DFT results

NiCdZnO3 (space group Imm2) was studied in DFT-PBEsol, where its formation energy per atom equals -0.99 eV per atom.
In the lab, In (I4/mmm) shows a density of 7.31 g/cm³ (face-centred tetragonal, 293 K) and a = 4.594 Å (A6, 293 K). In (space group No. 139) was studied in DFT-PBEsol, where its ρ equals 7.338 g/cm^3, its a-axis lattice constant equals 4.016 Å and its unit-cell parameter c equals 3.221 Å.
Within PET-OMat-S (machine-learned potential), PtNi3Cu2Al4 (space group No. 156) (+0.5% equibiaxial strain in (10-10)) is found to have a mean atomic volume of 14.1 Å³ per atom.
Within rev-vdW-DF2, Pb2SSe (space group Amm2) is found to have an electron effective mass m* of 0.14 m₀.
Within RPBE, HfTaNb2Si4 (space group No. 47) (remark: doubtful: it includes the strain energy of another functional's geometry) is found to have a formation energy per atom of -0.32 eV per atom.
Within EAM (force field), TiAgPt2 (space group P4/mmm) is found to have a compression modulus of 183 GPa.
CoRuGeSi (space group No. 6) was studied in WC (remark: doubtful: it includes the strain energy of another functional's geometry), where its formation energy per atom equals -0.36 eV per atom.
In experiments on unstrained ZrO2 (baddeleyite, P21/c), the size of the birefringence is 0.07 (single crystal, at 589 nm). In experiments on unstrained ZrO2 (cubic, Fm-3m), the refractive index is 2.15 (single crystal, at 589 nm). In experiments on unstrained ZrO2 (phase not stated), the electronic permittivity is 4.84. anatase-type ZrO2 (space group No. 141) (-1.5% uniaxial strain parallel to [001]) was studied in DFT-PBEsol, where its lowest optical phonon frequency at Γ (imaginary shown as negative) equals 131.6 1/cm, its average electronic part of the relative permittivity equals 4.485, its n_∞ (orientational average) equals 2.118 and its n_e − n_o equals -0.048.
Within GFN1-xTB (tight binding), InGaN2 (space group P3m1) is found to have a mean atomic volume of 15.0 Å³ per atom.
ZnPbO2 (space group P4mm) was studied in DFT-r2SCAN, where its ρ equals 7.419 g/cm^3, its average nearest-neighbor distance ⟨d_NN⟩ equals 2.097 Å, its a-axis lattice constant equals 3.969 Å, its unit-cell parameter c equals 4.328 Å and its mean distance between the oxygen site and the 2 closest atoms equals 2.016 Å.
Measurements on unstrained CdTe (F-43m) find a highest zone-centre phonon of 141 cm⁻¹ (Raman scattering). Within DFT-PBE, CdTe (keeping the HgTe lattice) (remark: without LO-TO splitting) is found to have a maximum zone-center phonon frequency (no LO-TO splitting) of 128 1/cm.
In2GaAlO6 (space group No. 146) (-1.5% uniaxial strain parallel to [1-100]) was studied in HSE06@PBE, where its computed bandgap equals 3.79 eV.